Compound	Space group	System	Theory	Result	measured
InAlS$_3$	R3c	+4.5% shear, axes [11-20] and [0001]	PBE+D3(BJ)	theoretical band gap E$_g$ 1.38 eV	-
Zn$_2$PCl	P3m1	+1.5% biaxial strain parallel to (0001)	LDA (VWN)	theoretical band gap E$_g$ 0.00 eV	-
In$_2$Ga$_3$As$_5$	C2	-	PET-MAD-S 1.6+D3(BJ) (machine-learned potential)	Debye temperature (elastic) 285.5 K	-
cubic perovskite lead hafnate	-	-	r²SCANh	theoretical band gap E$_g$ 3.57 eV	PbHfO3 (perovskite, Pbam): band gap 3.4 eV (optical measurement)